First-principles data

PET-MAD-S 1.6 (machine-learned potential) predicts that MgO in Fm-3m has a volume of 9 Å³/atom. As measured, MgO (Fm-3m) has a volume of 9.34 Å³/atom (diffraction).
DFT-PBE predicts that an isolated sheet of ZrSSe has a computed smallest direct gap of 1.260 eV.
DFT-r2SCAN gives Zr2Ir in I4/mcm (+1% biaxial strain in the (001) plane) a strain normal to the (001) plane of -0.743 %.
rev-vdW-DF2 gives h-boron nitride in P6_3/mmc, no. 194 ([1-100] axis strained uniaxially by -3%) a lattice constant a of 2.458 Å, a lattice constant c of 6.530 Å, a density of 2.367 g/cm³, a mean distance to the nearest neighbour of 1.419 Å, a shortest distance from B to its first shell of neighbours of 1.419 Å and a longest distance from B to its first shell of neighbours of 1.440 Å. Experimentally, unstrained BN (hexagonal (B12), P63/mmc) has a = 2.51, c = 6.7 Å. Experimentally, unstrained BN (hexagonal, P63/mmc) has a density of 2.25 g/cm³ (theoretical).
PW91 gives MgZnSe2 in R3m (-0.75% biaxial strain in the (0001) plane) a computed band gap of 1.8 eV.
GLLB-SC predicts that chalcopyrite CdSiAs2 in I-42d has a hole mass (harmonic mean over directions) of 0.160 m_e.
DFT-PBE gives LiSrLaSn3O9 in P3m1 a hole mass (harmonic mean over directions) of 1.408 m_e.
optB88-vdW gives Zn2ScTe3H in P-6m2, no. 187 a density of states within about 0.2 eV of the Fermi level of 0.159 states/eV per atom.
WC gives Sn2PtSc in P4/mmm, no. 123 (using the LuPtSn2 cell parameters) (remark: doubtful) a mean Fermi velocity of 6.021 10⁵ m/s.
DFT-PBEsol predicts that lanthanum chloride (LaCl3) in Fm-3m, no. 225 has a volume of 21 Å³/atom.
DFT (LDA) predicts that Ga3InSe3S in P3m1, no. 156 (biaxially strained by +2% in the (0001) plane) (remark: doubtful: the gap is so narrow that the bands may be inverted) has a mean electron effective mass of 0.10 m_e.
PBE+D3(BJ) gives GaAlAsSb in R3m (remark: without LO-TO splitting) a highest zone-center phonon frequency of 361 cm-1.
DFT-PBEsol gives Sn4C3Ge in P3m1, no. 156 (biaxially strained by +1.5% in the (11-20) plane) a volume of 19 Å³/atom.
DFT-PBEsol gives BiAs in R3m a formation energy of 0.0 eV/atom.
PET-OMat-S (machine-learned potential) predicts that NiCo2Ru in P-6m2, no. 187 has an elastic constant C44 of 89.34 GPa, a Poisson's ratio (Hill average) of 0.280, a longitudinal speed of sound in a polycrystal of 5.804 km/s, a transverse speed of sound in a polycrystal of 3.208 km/s and an elastic Debye temperature of 468.0 K.
DFT (LDA) predicts that a sheet of WMoSe3Te (remark: doubtful) has an electron affinity of 4.3 eV.